Simulation summary

crystal & symmetry & system & theory & remark & result & experiment \\
\hline
Sc4Mg3Zn & P4/mmm & - & Meep, on r2SCAN & - & dense-line contrast of the mask 92.2 %; mask's best-focus shift between two pitches 15.1 nm & - \\
CoMnGe4 & I4/m & (211) surface & r2SCAN meta-GGA & - & surface energy σ 0.88 J/m2 & - \\
Au2BaSiS4 & I222 & - & r2SCAN+rVV10 & - & bulk modulus K 39 GPa & - \\
Ba5O4 & I4/m & - & r2SCAN meta-GGA & - & shear modulus μ 28 GPa; Young's modulus 72 GPa & - \\
Bi2Sc3Te & C2/m & - & Eliashberg theory (on r2SCAN's linear response, with PBEsol's spin-orbit correction) & - & Sommerfeld coefficient γ (r2SCAN, SOC-corrected where applicable) 7.38 mJ/(mol K²); r2SCAN superconducting critical temperature from the anisotropic Eliashberg equations with any spin–orbit coupling (SOC) correction applied 0.0 K; r2SCAN electron-phonon coupling constant λ including any spin-orbit correction 0.23; T_c from the isotropic Eliashberg equations using r2SCAN with any SOC correction applied 0.0 K; λ⟨ω²⟩ 76.3 meV²; logarithmic average phonon frequency ω_log in r2SCAN, including any spin-orbit correction 15.5 meV & - \\
Ga2Sc2La2O & I4/mmm & temperature: 300, mass of: La, mass: 45.0 & Boltzmann equation in r2SCAN, with La's mass set to 45 & without scattering by electrons; metallic, and in good metals electrons carry most of the heat; the lattice part leaves out scattering by electrons, so may be too high & b-axis lattice thermal conductivity at 300 K (BTE, r2SCAN) with the atomic mass of one element changed 12.60 W/(m·K); κ_L along c at 300 K (r2SCAN BTE, mass of one atomic species changed) 3.52 W/(m·K) & - \\
CdBaK2P2 & Pmc21 & - & r2SCAN+rVV10 & - & V/N 28.2 Å³/atom & - \\
SnIn2ZnO6 & R3 & - & r2SCAN with the gap of HSE06, with independent particles & - & maximum refractive index over all polarization directions at a wavelength of 450 nm 2.11 & - \\
BaTe4O9 & C2/c & - & r2SCAN meta-GGA & - & calculated band gap E_g 3.54 eV & - \\
PuBr3-type DyCl3 & - & - & r2SCAN+rVV10 & - & V/N 23.5 Å³/atom & volume = 23.97 Å³/atom (diffraction) \\
CaTi(BO3)2 & R-3 & - & HSEsol & - & V/N 10.2 Å³/atom & - \\
2H-ZnS & - & - & r2SCAN meta-GGA & - & ΔH_f -0.98 eV/atom & ZnS (phase not stated): formation enthalpy = -202.9 kJ/mol (298 K) \\
ordered AgInTe0.5S1.5 & C2 & - & r2SCAN+rVV10 & - & mass per unit volume 5.29 g cm⁻³; energy above the lowest-energy combination of other phases 41 meV per atom; crystal binding energy relative to isolated atoms 3.38 eV/atom & - \\
BiAs3Te6 & R3m & - & HSE06+D3 & without spin-orbit coupling & calculated band gap E_g 0.41 eV & - \\
BeRh6Th2 & Fm-3m & - & Eliashberg theory (on r2SCAN's linear response, with PBEsol's spin-orbit correction) & - & λ⟨ω²⟩ 114 meV²; logarithmic average phonon frequency ω_log in r2SCAN, including any spin-orbit correction 14.3 meV & - \\
AgGeSiP3 & Cc & - & r2SCAN+rVV10 & - & V/N 19.9 Å³/atom & - \\
Sr6BiAl(BO3)6 & R-3 & - & r2SCAN, of the electrons alone, at long wavelengths & - & birefringence Δn 0.045; index of refraction 1.783 & - \\
Hf6C & R-3 & spin-orbit: if heavy & Ziman's formula (on r2SCAN's electron-phonon coupling, with PBEsol's spin-orbit correction) & - & r2SCAN phonon-limited temperature coefficient of resistivity α at 300 K with any correction for spin-orbit coupling 0.360 % per K & - \\
AgTi3 & P4/nmm & - & r2SCAN meta-GGA & - & total magnetic moment per atom 0.00 μB per atom & - \\
Mo2W & Fmmm & - & r2SCAN, with independent particles & - & film k at 193 nm 3.39; film RI at 193 nm 1.15; thickness giving an optical density (OD) of 3 at a wavelength of 193 nm 32 nm & - \\
HgBa2Se3 & Pnma & - & r2SCAN+rVV10 & - & ΔH_f -1.71 eV/atom & - \\
wurtz-stannite CdAg2SiS4 & - & - & r2SCAN's bands fitted to HSE06's (with spin-orbit coupling) & - & HSE06 band gap of the underlying bands, including spin–orbit coupling 2.20 eV & - \\
Ti2NiSi2 & Immm & - & r2SCAN meta-GGA & - & mass per unit volume 5.07 g cm⁻³; energy above the lowest-energy combination of other phases 53 meV per atom; crystal binding energy relative to isolated atoms 5.46 eV/atom; electronic density of states at the Fermi level N(E_F) 0.77 per eV per atom & - \\
Pt7InSb2 & I4/mmm & - & r2SCAN+rVV10 & - & bulk modulus K 196 GPa & - \\